DFT results

formula & symmetry & system & theory & result & measured \\
\hline
TiPS & No. 129 & with the lattice vectors of ZrPS & DFT-PBEsol & density of states within about 0.2 eV of the Fermi energy 0.527 states/eV per atom; ħω_p (directional average) 3.860 eV; intraband plasma energy for polarisation parallel to the basal plane 4.581 eV; intraband plasma frequency ω$_{p}$ (E ∥ c) 1.650 eV; mean ρ$_{0}$ × λ over crystal directions 15.32 10⁻¹⁶ Ω m²; resistivity–mean free path product in the basal plane 11.29 10⁻¹⁶ Ω m² & - \\
TiIrGeSi & No. 65 & - & DFT (LDA) & density of states within about 0.2 eV of the Fermi energy 0.704 states/eV per atom & - \\
RuRhPtAl$_{3}$ & No. 38 & +3% biaxial strain in (001), no Poisson relaxation & HSE12 & density of states within about 0.2 eV of the Fermi energy 0.149 states/eV per atom; strain energy per atom 35.99 meV/atom; mean in-plane stress σ$_{∥}$ (positive = tensile) 13.34 GPa & - \\
W2TiSi2C5 & R3m & +2% uniaxial strain along [0001] & DFT (r2SCAN) & density of states within about 0.2 eV of the Fermi energy 0.329 states/eV per atom; strain energy per atom 5.081 meV/atom; uniaxial tensile stress (negative in compression) 6.984 GPa & - \\
niobium-germanium & No. 221 & - & DFT (r2SCAN) & density of states within about 0.2 eV of the Fermi energy 1.037 states/eV per atom; avg. Fermi velocity v$_{F}$ 3.425 10⁵ m/s; ħω_p (directional average) 5.125 eV; mean ρ$_{0}$ × λ over crystal directions 9.492 10⁻¹⁶ Ω m² & Nb3Ge (Pm-3n): plasma energy = 4 eV (by far-infrared transmission, on a film) \\
TaMo5 & Cmmm & - & OFR2 & density of states within about 0.2 eV of the Fermi energy 0.498 states/eV per atom & - \\
V$_{6}$RhGa & No. 200 & - & rSCAN & density of states within about 0.2 eV of the Fermi energy 0.976 states/eV per atom & - \\
Hf3Bi2 & R-3m & - & hybrid DFT (HSE06) & density of states within about 0.2 eV of the Fermi energy 0.451 states/eV per atom & - \\
BaHfBi$_{2}$ & No. 166 & - & optB88-vdW & density of states within about 0.2 eV of the Fermi energy 0.235 states/eV per atom; avg. Fermi velocity v$_{F}$ 5.437 10⁵ m/s & - \\
Ca$_{2}$La$_{4}$CoNi$_{3}$ & No. 8 & +2% equibiaxial strain in (001) & DFT-PBEsol & density of states within about 0.2 eV of the Fermi energy 0.841 states/eV per atom; strain energy per atom 4.779 meV/atom; mean in-plane stress σ$_{∥}$ (positive = tensile) 1.376 GPa & - \\
Ta$_{2}$NiIrPt$_{2}$Zn$_{2}$ & No. 21 & +1.6% biaxial strain in (001), no Poisson relaxation & DFT-PBEsol & density of states within about 0.2 eV of the Fermi energy 0.632 states/eV per atom; strain energy per atom 12.71 meV/atom; mean in-plane stress σ$_{∥}$ (positive = tensile) 8.400 GPa & - \\
MgLaNi$_{2}$Bi$_{2}$ & No. 164 & - & r2SCAN+rVV10 & density of states within about 0.2 eV of the Fermi energy 0.573 states/eV per atom & - \\